Simulation summary

Compound & Symmetry & Method & Mean atomic volume [A^3/atom] & observed \\
\hline
orthorhombic AlGaNiO$_{4}$ & Imma & DFT-r2SCAN & 9.6 & - \\
trigonal Ni$_{7}$Co$_{2}$ & P$\bar{3}$1m & DFT-r2SCAN & 10.5 & - \\
hexagonal Mo$_{3}$NaTe$_{3}$ & P6$_{3}$/m & r2SCAN+rVV10 & 24.4 & - \\
Sc5Se6 & C2/m & DFT-r2SCAN & 21.8 & - \\
cubic PtNi$_{4}$Pa & F$\bar{4}$3m & DFT-r2SCAN & 13.6 & - \\
tetragonal Al$_{6}$Fe$_{5}$ & I4/mmm & DFT-r2SCAN & 12.3 & - \\
pyrochlore neodymium hafnate & - & DFT-r2SCAN & 13.8 & - \\
orthorhombic CaSrGe & Pnma & DFT-r2SCAN & 30.5 & volume 30.77 Å³/atom (diffraction) \\
trigonal Ta$_{17}$AuLi$_{18}$O$_{36}$ & P3m1 & DFT-r2SCAN & 9.6 & - \\
monoclinic MoNb$_{3}$Ta$_{6}$ & P2$_{1}$/m & DFT-r2SCAN & 17.8 & - \\
orthorhombic CoZrP & Pnma & DFT-r2SCAN & 13.8 & - \\
orthorhombic Mo$_{2}$Nb & Fmmm & DFT-r2SCAN & 16.3 & - \\
delafossite-type copper tantalum nitride & - & r2SCAN+rVV10 & 12.3 & volume 12.38 Å³/atom (293 K, diffraction) \\
triclinic Ga$_{15}$Cu$_{16}$BTe$_{16}$S$_{16}$ & P1 & r2SCANh & 22.2 & - \\
monoclinic Zr$_{3}$S$_{4}$ & C2/m & DFT-r2SCAN & 19.9 & - \\
rhombohedral barium cyanamide & - & DFT-HSE06 & 20.3 & - \\
rhombohedral PdRb$_{6}$Si$_{2}$ & R$\bar{3}$m & DFT-r2SCAN & 40.1 & - \\
monoclinic PtLa$_{2}$CaO$_{6}$ & P2$_{1}$/c & r2SCAN+rVV10 & 13.7 & - \\
tetragonal PtZn$_{4}$Cd$_{11}$Te$_{16}$ & I$\bar{4}$2m & HSEsol & 31.7 & - \\
rhombohedral In$_{2}$Mg$_{3}$Sc$_{3}$ & R3m & r2SCAN+rVV10 & 21.9 & - \\
orthorhombic NiHfSi & Pnma & DFT-r2SCAN & 14.4 & - \\
tetragonal GaZn$_{2}$Zr & P4/mmm & DFT-r2SCAN & 16.4 & - \\
tetragonal ordered CdTe$_{0.25}$Se$_{0.75}$ & I$\bar{4}$2m & DFT-r2SCAN & 30.3 & - \\
monoclinic Nb$_{3}$TiN$_{6}$ & P2$_{1}$/m & DFT-r2SCAN & 10.6 & - \\